{"compound": "Tl2VCS", "space_group": "P-6m2", "system": "(11-20) surface plane, 5.2 Å thick layer", "method": "PBEsol", "WF [eV]": 3.88}
{"compound": "FeVS2Te2", "space_group": "Cm", "system": "sheet, 1 layer", "method": "vdW-DF-C09", "remark": "doubtful", "WF [eV]": 4.26}
{"compound": "Bi3Se4", "space_group": "R-3m", "system": "sheet, 1 layer", "method": "LDA", "WF [eV]": 4.76}
{"compound": "RuCuAl4", "space_group": "R-3m", "system": "(11-20) surface plane, 4.1 Å thick layer", "method": "PBE", "WF [eV]": 4.46}
{"compound": "ZrTa5C6", "space_group": "C2/m", "system": "(100) surface plane, 9.6 Å thick layer", "method": "r2SCAN", "WF [eV]": 4.08}
{"compound": "EuGe2-type calcium disilicide", "system": "(11-20) surface plane, 9.7 Å thick layer", "method": "PBE", "WF [eV]": 3.95}
{"compound": "ZrTi2N3", "space_group": "P-3m1", "system": "(10-10) surface, 10.6 Å film", "method": "WC", "WF [eV]": 3.98}
{"compound": "L10-ordered MnGa", "system": "(110) surface plane, 3.8 Å thick layer", "method": "LDA", "WF [eV]": 4.50}
{"compound": "Mg2Cu2SnSb", "space_group": "Pmn2_1", "system": "(100) surface plane, 8.7 Å thick layer", "method": "r2SCAN", "WF [eV]": 4.32}
{"compound": "bcc Fe", "space_group": "Im-3m", "system": "(110) surface, 8.0 Å film", "method": "PBE", "WF [eV]": 4.88, "expt.": "work function 5.12 eV ((110) face)"}
{"compound": "ZnAl", "space_group": "R-3m", "system": "(11-20) surface plane, 4.3 Å thick layer", "method": "PBE", "WF [eV]": 4.48}
{"compound": "mitrofanovite Pt3Te4", "space_group": "R-3m", "system": "(10-11) surface plane, 6.9 Å thick layer", "method": "PBE", "WF [eV]": 4.74}